Simulation summary

Calculations on K2Fe2F13 (P-1) with r2SCAN yield a computed lowest direct bandgap of 2.28 eV.
With r2SCAN, we obtain for LiNpN2 (I4_1/amd) a volume per atom of 13.0 Å³ per atom.
With PBE0, we obtain for Ba2CdWO6 (R-3) an enthalpy of formation of -2.45 eV/atom.
With HSE06, we obtain for RaBaHf2O6 (P4/mmm) a net spin moment of 0.00 Bohr magnetons per atom.
With r2SCAN, we obtain for NaVP2S6 (Fdd2) a max. atomic moment of 1.71 Bohr magnetons, a spontaneous magnetization of 0.10 T and an energy of the lowest non-ferromagnetic order relative to the ferromagnetic state of 1 meV per magnetic atom.
With r²SCAN+rVV10, we obtain for BaMnS2 (Cmcm) a max. atomic moment of 3.98 Bohr magnetons, a spontaneous magnetization of 0.00 T and an energy of the lowest non-ferromagnetic order relative to the ferromagnetic state of -166 meV per magnetic atom.
Calculations on BaBiO2Cl (P2_1/m) (NM calculation) with r²SCAN+rVV10 yield an enthalpy of formation of -2.25 eV/atom.
With DD-r²SCANH with spin-orbit coupling, we obtain for ordered SrI0.5Cl1.5 (P3m1) an offset of the lowest direct gap above the band gap computed with DD-r²SCANH of 0.00 eV.
Calculations on MgNi4In (F-43m) with PBE yield a net spin moment of 0.00 Bohr magnetons per atom.
Calculations on RbCuSb2Te4 (Cmcm) with r²SCAN+rVV10 yield an enthalpy of formation of -0.33 eV/atom.
Calculations on Mn5(SO4)6 (P-1) with r2SCAN yield a net spin moment of 0.37 Bohr magnetons per atom.
With r2SCAN, we obtain for ThMnCoGe2 (P4/nmm) an enthalpy of formation of -0.57 eV/atom.
Calculations on YScCo2Ge4 (Amm2) (no spin) with r2SCAN yield an enthalpy of formation of -0.52 eV/atom.
With PBE, we obtain for pyrite-type NiSe2 (Pa-3) a computed bandgap of 0.00 eV.
With PBE, we obtain for MnNi8Sb (P4/m) a calculated density of 9.02 g/cm³, an energy relative to competing phases of 36 meV/atom, a crystal binding energy relative to isolated atoms of 4.52 eV/atom and a DOS at EF of 1.27 per eV per atom.
Calculations on NiF3 (R-3) with PBE+U yield a net spin moment of 0.25 Bohr magnetons per atom.
Calculations on BaSn2 (I4_1/amd) with LDA yield a calculated density of 6.15 g/cm³ and a DOS at EF of 0.44 per eV per atom.
With r²SCAN+U, we obtain for CoGa2O4 (Fd-3m) a volume per atom of 10.4 Å³ per atom.
With r²SCAN linear response, Monte Carlo, we obtain for BaOs2O6 (Fm-3m) an antiferromagnetic ordering temperature T_N from linear-response exchange parameters of 809 K.
With PBE, we obtain for CrV2O3 (P4/mmm) (NM calculation) a B0 of 264 GPa.
With r2SCAN, we obtain for Sr3Fe2O5 (Immm) a volume per atom of 14.4 Å³ per atom.
With r²SCAN+rVV10, we obtain for Cs3Cu2Br5 (P2_1/m) a calculated density of 4.35 g/cm³, an energy relative to competing phases of 21 meV/atom and a crystal binding energy relative to isolated atoms of 3.17 eV/atom.
With PBE, we obtain for KCo2Te2 (I4/mmm) a computed bandgap of 0.00 eV.
Calculations on LiAlTe2 (I-42d) with r2SCAN yield a r2SCAN electronic dielectric constant of 5.60.
Calculations on ordered ZrI1.25Br0.75 (Cm) with HSEsol yield a computed lowest direct bandgap of 0.89 eV, a calculated density of 5.66 g/cm³ and an energy relative to competing phases of 16 meV/atom.
With r2SCAN, we obtain for LaSiPS2 (Cc) a volume per atom of 24.2 Å³ per atom.
Calculations on Na3NbO4 (C2/m) with HSE06 yield a volume per atom of 12.2 Å³ per atom. Experimentally, it has a volume of 12.25 Å³/atom (300 K, diffraction).
With r2SCAN, we obtain for KB2H7 (Pbca) an enthalpy of formation of -0.28 eV/atom.
Calculations on KSn2IrS6 (P-31m) with r2SCAN yield a calculated density of 3.99 g/cm³, an energy relative to competing phases of -91 meV/atom and a crystal binding energy relative to isolated atoms of 4.02 eV/atom.
Calculations on V2Mo3Zn8Al7 (I4/mmm) with r2SCAN yield a B0 of 143 GPa.
Calculations on Hg4SiO4 (I41/a) with r2SCAN yield a calculated density of 8.31 g/cm³, an energy relative to competing phases of 84 meV/atom and a crystal binding energy relative to isolated atoms of 3.12 eV/atom.
With HSEsol, we obtain for Cs2Mg2Te3 (C2/m) a volume per atom of 39.6 Å³ per atom.